C5H5NO5S (P212121): calculated and measured properties

Volume. Calculations give 9.77 Å³/atom with r²SCAN+rVV10. Experiment gives 10.53 Å³/atom (293 K, diffraction).